With GGA-PBEsol, we obtain for a 2D sheet of SnPt2Se6 (tin platinum selenide) a valence band maximum below the vacuum level of 5.43 eV. With GGA-PBE, we obtain for Cr3Ga3Al6Si (chromium gallium aluminum silicide) in P6_3/mmc a net magnetization of 0.00 μB per atom. Calculations on B2BaS4 in Cc ((100) plane strained biaxially by +2.4%) with HSE06@PBE yield a calculated VBM–CBM gap of 3.63 eV. Calculations on Al2AsP in R3m ((0001) plane strained biaxially by -0.75%) with GGA-PBE yield a lattice strain Δd/d0 of the (0001) planes of 0.380 %. With r²SCAN+rVV10, we obtain for As2Cl2MoTa in P-6m2 a density of electronic states g(E) within roughly 0.2 eV on either side of the Fermi level of 0.608 states/eV per atom. Calculations on LaFe2GeSi in P4/nmm with GGA-PBE yield a cell length a of 4.018 angstrom and a unit-cell parameter c of 10.49 angstrom. With GGA-PBE, we obtain for CGe2SnZr2 in I-4m2 ((001) plane strained biaxially by -3%) (remark: doubtful) a strain energy per atom of 8.331 meV per atom. Calculations on TaNbSb2 (tantalum niobium antimonide) in C2 with GGA-PBE yield a calculated VBM–CBM gap of 0.00 eV. With r²SCAN, we obtain for B2In2P3Sb in Fmm2 (remark: doubtful: it includes the strain energy of another functional's geometry) a formation energy from the elements of 0.11 eV per atom. Calculations on C2SiZr in R3m with GGA-PBEsol yield a cell length a of 3.284 angstrom, a unit-cell parameter c of 16.88 angstrom, a mass per unit volume of 4.529 g/cm³ and an average nearest-neighbor distance of 1.969 angstrom. With GGA-PBE, we obtain for wurtzite CdS in P63mc a softest optical mode frequency at q = 0 (negative if unstable) of 43.29 cm-1. Calculations on hexagonal O3W in P6/mmm with GGA-PBEsol yield an average volume per atom of 15.0 Å^3/atom. In the lab, it shows a volume of 14.99 Å³/atom (diffraction).